crystal  space group  case  experiment  functional  remark  result
tetragonal CoGe3La  I4mm, No. 107  (100) slab  -  RPBE  -  carbon adsorption energy calculated with the RPBE functional 2.59 eV; RPBE adsorption energy of CH3 0.86 eV; E_ads(C) − E_ads(CH3) (RPBE) 1.73 eV
hexagonal BaCa2H6  P-62m, No. 189  -  -  r²SCAN  -  cell volume per atom 14.1 Å³/atom
orthorhombic CoIrMg  Cmcm, No. 63  -  -  r²SCAN  -  cell volume per atom 14.5 Å³/atom
triclinic F11H8N3O2Zn8  P1, No. 1  -  -  DD-RSH-CAM with spin-orbit coupling  -  theoretical bandgap 7.97 eV
rhombohedral InSbSe2  R-3m, No. 166  -  -  r²SCAN+rVV10  -  elongation of the equilibrium crystal shape 1; Wulff shape flatness 1.11; Wulff-averaged surface energy 0.34 J m-2; formation energy of a 5-nanometer particle -0.252 eV per atom; Wadell sphericity of the Wulff polyhedron 0.96
Na7Pr16MnRu7SiO48  P-1  -  -  r²SCAN+U  -  E_form -2.64 eV per atom
monoclinic AlInO4Zn  P2/m, No. 10  -  -  r²SCAN+rVV10  -  net magnetic moment μ 0.00 Bohr magnetons per atom
Ba4Bi5As2  P2/m  -  -  r²SCAN+rVV10  -  cell volume per atom 35.2 Å³/atom
monoclinic C3Ga2Ge4Ti4V2  C2, No. 5  -  -  r²SCAN  -  E_form -0.53 eV per atom
trigonal Be4Se3Te  P3m1, No. 156  (11-20) slab  -  r²SCAN+rVV10  -  ionization potential (IP) 5.41 eV
Mg3As2  Ia-3  -  formation enthalpy = -421 kJ/mol (cubic)  r²SCAN+rVV10  -  E_form -0.78 eV per atom
trigonal B10Hf7N2  P-3m1, No. 164  -  -  r²SCAN  -  rigidity modulus 231 GPa; Young modulus 535 GPa
hexagonal B8PtTi5  P-6m2, No. 187  -  -  r²SCAN  -  E_form -1.04 eV per atom
delafossite AgLuO2  -  -  -  r²SCAN  -  mass density 8.38 g cm⁻³; energy relative to competing phases -4 meV atom⁻¹; atomization energy per atom 5.69 eV per atom
orthorhombic GaNa3O5Si  Pna21, No. 33  -  -  r²SCAN  -  cell volume per atom 12.7 Å³/atom
CuMn7Si16O40  P1  -  -  r²SCAN+U  -  mass density 4.10 g cm⁻³; energy relative to competing phases 87 meV atom⁻¹
chalcopyrite zinc silicon arsenide  -  -  -  r²SCAN  no self-trapped carrier was found  hole self-trapping energy 0.00 eV
MgTi36CdSi16N18  P-6m2  -  -  r²SCAN  -  E_form -1.28 eV per atom
tetragonal AlLiN4Si2  I-4, No. 82  -  -  r²SCAN  -  E_form -1.36 eV per atom
tetragonal B2HMoTeTi4  P4/mbm, No. 127  -  -  r²SCAN  -  mass density 6.23 g cm⁻³; energy relative to competing phases 114 meV atom⁻¹; atomization energy per atom 5.19 eV per atom; density of states at the Fermi energy 0.41 per eV per atom
orthorhombic strontium stannate  Pnma, No. 62  -  density = 6.56 g/cm³ (orthorhombic, powder, X-ray density)  r²SCAN  -  mass density 6.37 g cm⁻³; energy relative to competing phases -39 meV atom⁻¹; atomization energy per atom 5.20 eV per atom
orthorhombic Ni7Sn6Zr6  C222, No. 21  -  -  r²SCAN  -  E_form -0.67 eV per atom
hexagonal Al3Bi2C5MgZr4  P-6m2, No. 187  -  -  r²SCAN  -  net magnetic moment μ 0.00 Bohr magnetons per atom
hexagonal yttrium orthoaluminate  P63cm, No. 185  -  YAlO3 (orthorhombic distorted perovskite (Pbnm), Pnma): electronic permittivity = 3.677 (single crystal, along a, 300 K, spectroscopic ellipsometry)  r²SCAN  -  ε_inf 3.54; minimum optical phonon frequency at q = 0 100 cm⁻¹; maximum zone-center phonon frequency with LO-TO splitting 863 cm⁻¹
Nb4VBi2  I4/mmm  -  -  r²SCAN  -  bulk elastic modulus 57 GPa
monoclinic Li2S16Si4V7  Pm, No. 6  -  -  r²SCAN+rVV10  the magnetic order is undecided  highest magnetic moment on any atom 2.37 μB; magnetisation μ_0M 0.07 T; energy of the lowest non-ferromagnetic order relative to the ferromagnetic state -37 meV per magnetic atom
Cs2SiF6  Fm-3m  -  -  r²SCAN  -  net magnetic moment μ 0.00 Bohr magnetons per atom
orthorhombic Ni2PtTa  Pmn21, No. 31  -  -  r²SCAN  -  net magnetic moment μ 0.00 Bohr magnetons per atom
Al2SeS  R3m  -  -  the study of doping limits (r²SCAN+rVV10, against HSE06's band edges)  -  p-type pinning level E_pin − E_VBM -0.06 eV; larger of the n-type and p-type doping limits -0.06 eV
tetragonal CdTe4Zn3  I-42m, No. 121  H interstitial (H_i)  -  the study of a defect (r²SCAN, against HSE06's band edges)  -  defect formation energy E_f (E_F at midgap, most favorable chemical potentials) 2.15 eV
tetragonal AgSe4Ta28Te4  P-42m, No. 111  -  -  r²SCAN+rVV10  -  mass density 13.59 g cm⁻³; energy relative to competing phases 31 meV atom⁻¹; atomization energy per atom 7.19 eV per atom; density of states at the Fermi energy 0.71 per eV per atom
cubic Ge2Pd  Fm-3m, No. 225  -  -  r²SCAN  -  E_form -0.13 eV per atom